Calculated properties

With r2SCAN+rVV10, we obtain for rhombohedral KCaO<sub>3</sub>H<sub>3</sub> [R3c] a magnetization M of 0.00 μB/atom.
With r2SCAN+rVV10, we obtain for trigonal SnCl<sub>2</sub> [P31m] a crystal density of 4.04 g/cm3, a formation energy with respect to competing phases of 31 meV/atom and an E<sub>coh</sub> per atom of 3.19 eV/atom. Experimentally, SnCl2 (Pnma) has a cohesive energy of 870.6 kJ/mol (enthalpy of atomisation at 298.15 K). Experimentally, SnCl2 (orthorhombic, Pnma) has a density of 3.95 g/cm³ (298 K).
With r2SCAN, we obtain for TiNiAs [P63mc] a crystal density of 7.20 g/cm3, a formation energy with respect to competing phases of 110 meV/atom, an E<sub>coh</sub> per atom of 4.78 eV/atom and a density of states at the Fermi energy of 0.45 per eV per atom.
With r2SCAN, we obtain for SrBeAsF [P4/nmm] a B<sub>0</sub> of 68 GPa.
Calculations on tetragonal TaLuO<sub>4</sub> [P4/nbm] with PBE yield a V/N of 11.1 A^3/atom. When TaLuO4 (P2/c) is measured, the volume is 11.92 Å³/atom (diffraction).
With r2SCAN linear response, mean field, we obtain for rutile CrO<sub>2</sub> [P4<sub>2</sub>/mnm] (transition: Curie) a mean-field Curie temperature from linear-response theory of 1053 K.
With r2SCAN, we obtain for LaCu4Mn3O12 [Im-3] a formation enthalpy of -1.57 eV/atom.
With r2SCAN+D4, we obtain for tetragonal SiH<sub>2</sub>F<sub>2</sub> [P4<sub>1</sub>2<sub>1</sub>2] a crystal density of 1.65 g/cm3 and a formation energy with respect to competing phases of 20 meV/atom.